Computed values

At the r²SCAN+rVV10 level, C12H4N2S2 (P-1) shows a volume of 12.0 Å3/atom. Experiment gives it a volume of 12.47 Å³/atom (150 K, diffraction).
At the DFT-r2SCAN level, GaIn2Mg3 (Cmmm) shows a volume of 21.3 Å3/atom.
According to DFT-r2SCAN, FeCo3 (Imma) has a volume of 11.2 Å3/atom.
According to r²SCAN+rVV10, AgPtBa4 (C2/c) has a volume of 46.6 Å3/atom.
According to DFT-r2SCAN, LaCu2Sn2 (C2/m) has a volume of 21.6 Å3/atom. Measurements on LaCu2Sn2 (P4/nmm) find a volume of 20.94 Å³/atom (diffraction).
According to DFT-r2SCAN, Sc2AgAl3 (Fmmm) has a volume of 18.6 Å3/atom.
At the r²SCAN+rVV10 level, Nb2TiSe4S2 (R3m) shows a volume of 21.5 Å3/atom.
According to DFT-r2SCAN, Y3Mg7Ir4 (C2/m) has a volume of 20.3 Å3/atom.
At the r²SCAN+U level, Mo2BaF8 (Immm) shows a volume of 14.7 Å3/atom.
According to r²SCAN+U, TiUKO5 (C2/c) has a volume of 16.5 Å3/atom.
At the DFT-r2SCAN level, Au3Ca2Ba (Cmmm) shows a volume of 26.1 Å3/atom.
At the DFT-r2SCAN level, GaVNbC (P-3m1) shows a volume of 13.2 Å3/atom.
At the DFT-r2SCAN level, Ir2RuSc8 (C2/m) shows a volume of 20.2 Å3/atom.
According to DFT-r2SCAN, InHfSc2 (P2_1/m) has a volume of 22.6 Å3/atom.
At the r²SCAN+rVV10 level, C6H14Cl4N2Pd (P-1) shows a volume of 10.3 Å3/atom. In the lab, C6H14Cl4N2Pd (P-1) shows a volume of 10.79 Å³/atom (293 K, diffraction).
According to r²SCAN+rVV10, Cs2Au2VTe4 (C222) has a volume of 34.0 Å3/atom.
At the DFT-r2SCAN level, Cu3CoS4 (I-42m) shows a volume of 17.1 Å3/atom.
According to r²SCAN+U+rVV10, V2MgBr6 (C2/m) has a volume of 25.9 Å3/atom.
At the DFT-r2SCAN level, Mg12Ca (I4/mmm) shows a volume of 24.3 Å3/atom.
At the DFT-r2SCAN level, UCr3Na4O14 (P-1) shows a volume of 14.4 Å3/atom. Experimentally, it has a volume of 14.53 Å³/atom (diffraction).
At the r²SCAN+U level, PbNi2F6 (P-31m) shows a volume of 14.2 Å3/atom.
At the DFT-r2SCAN level, Zr2Zn3In3 (Pmmm) shows a volume of 19.0 Å3/atom.
At the DFT-r2SCAN level, Cu2SrF8 (I-4) shows a volume of 13.0 Å3/atom.
At the DFT-r2SCAN level, K3Cd4F12 (Im-3) shows a volume of 16.9 Å3/atom.